Simulation summary

We ran GGA-PBEsol on monoclinic NaO3Cl (P21/m) and found that its computed smallest direct gap is 5.140 eV.
When a (001)-oriented cubic Na3SbS4 surface (thickness t = 10.7 Å) is calculated with GGA-PBEsol, the E_vac − E_VBM is 6.2 eV.
We ran HSE03 on Bi substituting for Sn (next to 3 S and 3 Se) in PbSn2SSe2 (P3m1) (25% Bi) (remark: doubtful) and found that its net μ_spin per cell is 0.481 μB and its maximum spin magnetic moment on a single atom is 0.075 μB.
When Ga(Si) (site 7 of 7) in rhombohedral ordered Ge0.125Si0.875 (R3m) (1 in every 28 substituted) is calculated with GGA-PBE, the computed maximum gap around the Fermi energy is 0.400 eV and the computed electronic gap between occupied and empty levels is 0.000 eV.
When a (11-20)-oriented rhombohedral Y3AlN4 surface (R-3m) (thickness t = 5.0 Å) is calculated with GGA-PBE, the conduction band minimum below the vacuum level is 2.8 eV.
We ran EAM (force field) on the (111) surface of Al2Ti (Fm-3m) (7.1 Å film) (remark: doubtful: the cells may differ in a second way, such as a distortion that only some of them made, so their differences needn't come from the stated change) and found that its surface energy γ is 0.0 J m⁻².
We ran PET-MAD-S 1.6 (machine-learned potential) on a (110)-oriented monoclinic Ga2NAs surface (C2/m) (thickness t = 6.8 Å) and found that its surface energy γ is 1.0 J m⁻².
We ran PBE+D3(BJ) on a 2D sheet of monoclinic HfNbS4 (P2/m) (4-layer-thick film) and found that its workfunction is 5.4 eV.
When the (311) surface of Cu (Fm-3m) (10.8 Å film) is calculated with GGA-PBE, the workfunction is 4.1 eV. As measured, it has a work function of 4.42 eV ((311) face).
When HfRh3 (Pm-3m) is calculated with AM05, the density of states within about 0.2 eV of the Fermi energy is 0.926 states/eV per atom and the average band velocity magnitude at E_F is 4.138 10⁵ m/s.
When Sn(Al) (site 2 of 2) in orthorhombic ordered Sc0.25Al0.75N (Pmm2) (1 in every 12 substituted) is calculated with GGA-PBE, the computed maximum gap around the Fermi energy is 2.484 eV and the computed electronic gap between occupied and empty levels is 0.000 eV.
We ran r²SCAN on Al2TaNbO8 (Cm) and found that its formation energy from the elements is -2.9 eV atom⁻¹.
We ran HSE06@PBE on a 2D sheet of 2H-MoTe2 (2-layer-thick film) and found that its computed smallest direct gap is 1.464 eV. Experimentally, bulk MoTe2 (P63/mmc) has a smallest direct gap of 1.03 eV (room-temperature photoluminescence).
We ran GGA-PBEsol on a (100)-oriented tetragonal HfCoNiSi2 surface (I-4m2) (thickness t = 7.4 Å) and found that its workfunction is 4.5 eV.
When a (11-20)-oriented trigonal ordered Sc0.5In0.5N surface (P3m1) (thickness t = 7.1 Å) is calculated with GGA-PBE, the conduction band minimum below the vacuum level is 3.2 eV.
We ran LDA on As(S) (next to 3 Zr) in trigonal ordered Zr0.5Ti0.5S2 (P-3m1) (1 in every 16 substituted) (remark: doubtful) and found that its net μ_spin per cell is 0.404 μB and its maximum spin magnetic moment on a single atom is 0.082 μB.